{"compound": "Ni2SiO4", "space_group": "Fd-3m", "system": "FM", "method": "HSE06", "magnetic moment [μB/atom]": 0.6}
{"compound": "ordered WS0.25Se1.75", "space_group": "Pm", "method": "GFN1-xTB (tight binding)", "volume [Å³/atom]": 19}
{"compound": "WC-type WN", "system": "-0.75% isotropic strain within the (0001) plane", "method": "PBEsol", "remark": "without LO-TO splitting", "highest zone-center phonon [cm-1]": 490}
{"compound": "ScBN2", "space_group": "P-3m1", "system": "with the lattice vectors of AlBN2", "method": "LDA", "calculated band gap [eV]": 0.0}
{"compound": "WFe2Al", "space_group": "Fm-3m", "method": "r²SCAN", "remark": "not the ground state", "magnetic moment [μB/atom]": 0.2}
{"compound": "Mg14SnSb", "space_group": "Amm2", "system": "-2.4% isotropic strain within the (001) plane", "method": "PBEsol", "lattice constant a [Å]": 9.839, "lattice constant b [Å]": 6.634, "lattice constant c [Å]": 10.80, "density [g/cm³]": 2.735, "mean distance to the nearest neighbour [Å]": 3.066, "shortest distance from Sn to its first shell of neighbours [Å]": 3.071}
{"compound": "NdFeCuSi3", "space_group": "P-6m2", "system": "on the lattice of NdFeAuSi3", "method": "PBE", "magnetic moment [μB/atom]": 0.5}
{"compound": "AgNbOH3", "space_group": "P-1", "method": "r²SCAN", "density of states within about 0.4 eV of the Fermi level [states/eV per atom]": 0.241}
{"compound": "layered perovskite Cs3Sb2Br9", "system": "+2% [1-100] uniaxial strain", "method": "r²SCAN", "remark": "without LO-TO splitting", "highest zone-center phonon [cm-1]": 206, "expt.": "unstrained Cs3Sb2Br9 (layered vacancy-ordered perovskite, P-3m1): highest zone-centre phonon 210 cm⁻¹ (powder, 300 K, Raman spectroscopy)"}
{"compound": "ScAlO3", "space_group": "R-3c", "method": "PBE", "formation energy [eV/atom]": -3.1}
{"compound": "LiSr2Ge3", "space_group": "Pnnm", "method": "PBEsol", "longest distance from Li to its first shell of neighbours [Å]": 2.900}
{"compound": "MnTe", "space_group": "Cmc21", "system": "+0.75% [010] uniaxial strain", "method": "HSEsol", "magnetic moment [μB/atom]": 0.0}
{"compound": "hcp Ru", "system": "under an applied pressure of 8 GPa", "method": "r²SCAN", "lowest optical phonon at the zone centre (negative if imaginary) [cm⁻¹]": 198.6}
{"compound": "ordered Zr0.5Hf0.5Si", "space_group": "Pmmm", "system": "with the lattice vectors of ZrTaSi2", "method": "LDA", "density of states within about 0.2 eV of the Fermi level [states/eV per atom]": 0.440, "mean Fermi velocity [10⁵ m/s]": 4.510}
{"compound": "InGa2AlO6", "space_group": "Cm", "system": "+3% [010] uniaxial strain, lateral dimensions fixed", "method": "PBEsol", "energy relative to the unstrained cell [meV/atom]": 9.002, "uniaxial stress, positive in tension [GPa]": 8.432}
{"compound": "zinc-blende InP", "system": "+1% isotropic strain within the (001) plane", "method": "PBE+D3", "energy relative to the unstrained cell [meV/atom]": 1.324, "mean in-plane stress, positive in tension [GPa]": 0.805}
{"compound": "HfZr5N6", "space_group": "Pmmm", "system": "+1.8% shear strain between [010] and [100]", "method": "PBEsol", "calculated band gap [eV]": 0.0}
{"compound": "SnGeS2", "space_group": "Cc", "method": "rev-vdW-DF2", "hole mass (harmonic mean over directions) [m_e]": 0.424, "energy relative to the Pmn21 order [meV/atom]": -5.230}
{"compound": "InAlO3", "space_group": "R-3c", "method": "r²SCAN", "hole mass (harmonic mean over directions) [m_e]": 6.055}
{"compound": "ScAgSn2O6", "space_group": "I-42m", "method": "PET-OMat-S (machine-learned potential)", "lowest optical phonon at the zone centre (negative if imaginary) [cm⁻¹]": -261.5}
{"compound": "orthorhombic tridymite (SiO2)", "space_group": "C2221", "system": "+1% [010] uniaxial strain", "method": "PET-OMat-S (machine-learned potential)", "volume [Å³/atom]": 16, "expt.": "unstrained SiO2 (C2221): volume 15.08 Å³/atom (diffraction)"}
{"compound": "K6Si2O7", "space_group": "P21/c", "system": "under an applied pressure of 4 GPa", "method": "PBE0@PBE", "calculated band gap [eV]": 6.5}
{"compound": "ordered Si0.5Sn0.5", "space_group": "Fmmm", "system": "-2.4% isotropic strain within the (010) plane", "method": "PET-OMat-S (machine-learned potential)", "lowest optical phonon at the zone centre (negative if imaginary) [cm⁻¹]": 70.35}
{"compound": "Cu3Fe2CoO6", "space_group": "C2/m", "method": "PBE+U", "lattice constant a [Å]": 15.95, "lattice constant b [Å]": 2.935, "lattice constant c [Å]": 5.676, "β of the conventional cell [°]": 108.6}